Simulation summary

zinc indium selenide (Zn₅In₂Se₈) [I-4m2], same cell size and shape as Zn₅In₂S₈; GAM; theoretical smallest direct gap 1.623 eV
Cs₂AlInC₄O₁₂ [P-1], same cell size and shape as Cs₂AlGaC₄O₁₂; GW (G₀W₀@HSE06); theoretical smallest direct gap 7.566 eV
double perovskite barium zinc tungstate; AM05; theoretical smallest direct gap 3.029 eV
Ba₂ScBiSn₂O₉ [Cmmm]; PBEsol; theoretical smallest direct gap 2.395 eV
Al2PAs [Pmn21], -2.4% uniaxial strain along [010]; evGW0@r2SCAN; theoretical smallest direct gap 2.380 eV
Cd3BeS2Te2 [Pm]; HSE06; theoretical smallest direct gap 1.277 eV
gamma-Ge₂SiN₄, -1.5% (001) biaxial strain; HSE06@PBE; theoretical smallest direct gap 2.837 eV
CH₄P₂Te [P2₁2₁2], at 0.5 GPa; HSE06+D3; theoretical smallest direct gap 1.516 eV
zinc blende beryllium sulfide, +2% (001) biaxial strain; LDA; theoretical smallest direct gap 5.228 eV
In₆PAs₅ [C222]; HSE06; theoretical smallest direct gap 0.522 eV
Ca2SF2 [P-3m1]; DSH; theoretical smallest direct gap 6.183 eV
C₅H₈N₄O₄ [Cc], at 2 GPa; DSH; theoretical smallest direct gap 7.095 eV
magnesium mercury sulfide (Mg₃HgS₄) [Pmm2]; HSE06; theoretical smallest direct gap 2.896 eV
C7H5Cl2NO2 [P-1]; vdW-DF3-opt1; theoretical smallest direct gap 2.691 eV
C₁₂H₈O₄S₄ [C222₁]; TASK; theoretical smallest direct gap 2.128 eV
chalcopyrite MgSiP2 [I-42d], +0.5% uniaxial strain along [100]; DD-PBE0; theoretical smallest direct gap 1.894 eV; median energy of the optical transitions 5.325 eV; vs measured: unstrained MgSiP2 (chalcopyrite, I-42d): band gap 2.03 eV
FeSi-type RuSi [P213], +2.4% uniaxial strain along [110]; GLLB-SC; theoretical smallest direct gap 0.369 eV; vs measured: unstrained RuSi (P213): band gap 0.31 eV (activated resistivity)
InGaMgO4 [R3m]; optB88-vdW; theoretical smallest direct gap 1.966 eV
Zn₄S₂SeTe [Pm]; HSE06; theoretical smallest direct gap 1.657 eV; hole mass (harmonic mean over directions) 0.335 m_e
titanium zirconium oxide (TiZrO₄) [C2/m], under uniaxial strain of +1.5% in the [001] direction; HSE06; theoretical smallest direct gap 5.022 eV; median energy of the optical transitions 8.784 eV; vs measured: unstrained TiZrO4 (alloy, Pbcn): band gap 3.65 eV (diffuse reflectance at room temperature)
Ga₄BPAs₄ [Imm2]; SCAN; theoretical smallest direct gap 0.482 eV
GaAl₂B₂Sb₅ [R3m]; HSE06; theoretical smallest direct gap 0.198 eV
C2H6Zn [P21/c]; optB88-vdW; theoretical smallest direct gap 4.423 eV
Pb₄O₂TeSe [Amm2]; r2SCAN+rVV10; theoretical smallest direct gap 1.364 eV